Computed values

We ran DD-RSH-CAM on Ga2Al2P3Sb (C2, monoclinic) (P = 6 GPa) and found that its calculated minimum vertical band gap is 1.694 eV.

When Pb5Sn2S5Se2 (R3m) is calculated with SCAN+rVV10, the calculated minimum vertical band gap is 0.255 eV.

When RbRhTe2 (P-3m1) (on the lattice of KRhTe2) is calculated with HSE, the calculated minimum vertical band gap is 1.595 eV.

When Be4Se3O (P-43m, cubic) (under uniaxial strain of -1% in the [110] direction) is calculated with r²SCAN, the calculated minimum vertical band gap is 2.119 eV.

When CaPbCdO2ICl (Cm, monoclinic) is calculated with GGA-PBEsol, the calculated minimum vertical band gap is 3.107 eV.

When the barium titanium niobium oxide BaTiNb2O8 (P-3m1, trigonal) (under uniaxial strain of +1.5% in the [11-20] direction) is calculated with DD-r²SCANH, the calculated minimum vertical band gap is 5.674 eV.

When the lithium tin arsenide LiSnAs (P3m1, trigonal) (lattice parameters set to LiSnP values) is calculated with HLE17, the calculated minimum vertical band gap is 2.019 eV.

We ran HSE on indium niobate (InNbO4) (P2/c, monoclinic) (P = 4 GPa) and found that its calculated minimum vertical band gap is 5.097 eV.

When stannite Cu2ZnSiTe4 (I-42m, tetragonal) (under uniaxial strain of +1.5% in the [110] direction) is calculated with LDA (remark: doubtful: the gap is so narrow that the bands may be crossed or inverted), the calculated minimum vertical band gap is 0.056 eV. Measurements on unstrained Cu2ZnSiTe4 (tetragonal, I-42m) find a band gap of 1.47 eV.

We ran revPBE0 on gallium(II) sulfide (GaS) (R-3m, rhombohedral) (under uniaxial strain of -1% in the [11-20] direction) and found that its calculated minimum vertical band gap is 3.474 eV. In the lab, GaS (3-layer polytype, R-3m) shows a band gap of 2.55 eV (film, room-temperature photoluminescence).

We ran HSE on Al5AsSb4 (Imm2, orthorhombic) and found that its calculated minimum vertical band gap is 1.587 eV.

We ran HISS+SOC on PdSe2Br2Cl4 (P-1, triclinic) (P = 2 GPa) and found that its calculated minimum vertical band gap is 3.379 eV.